Computed values

[WC] CaCo2Se4 (Fd-3m, no. 227): calculated band gap = 0.5 eV
[DFT-HSE06] AuSe2NbO7 (Cmcm, no. 63), lattice parameters set to AgSe2NbO7 values: calculated band gap = 1.9 eV
[DFT-PBE] Sr2GaSbO6 (P4/mbm): calculated band gap = 0.9 eV; vs experiment: Sr2GaSbO6 (I4/m): band gap 3.52 eV (powder, 295 K, diffuse reflectance)
[optB88-vdW] WSTe (P-6m2), at 3 GPa: calculated band gap = 0.0 eV
[HSE06@PBE] ilmenite CdSnO3 (R-3), -1.5% biaxial strain in the (0001) plane, other dimensions held: calculated band gap = 2.9 eV; vs experiment: unstrained CdSnO3 (ilmenite, R-3): band gap 3.07 eV
[DFT-PBEsol] STO (Amm2, no. 38): calculated band gap = 1.8 eV; vs experiment: SrTiO3 (cubic perovskite, Pm-3m): band gap 3.2 eV
[PBE0] ScPb2NbO6 (Amm2, no. 38), (001) biaxial strain, ε = +1%: calculated band gap = 4.5 eV; vs experiment: unstrained ScPb2NbO6 (alloy, Pm-3m): band gap 3.2 eV (optical absorption edge)
[SCAN] FeCoF4 (Cmmm), -0.8% uniaxial strain along [010]: calculated band gap = 0.2 eV
[GW (G0W0@PBE)] ordered W0.5Mo0.5S2 (P-6m2, no. 187): calculated band gap = 1.3 eV; vs experiment: W0.5Mo0.5S2 (alloy, P63/mmc): band gap 1.4 eV (photoluminescence at ambient conditions)
[HSEsol] TiSSe (P3m1, no. 156): calculated band gap = 0.0 eV
[DFT-PBEsol] TaVNbCN2 (Amm2, no. 38), (010) biaxial strain, ε = -1.5%: calculated band gap = 0.0 eV
[HSEsol] In5AlAs2Sb4 (P3m1, no. 156): calculated band gap = 0.0 eV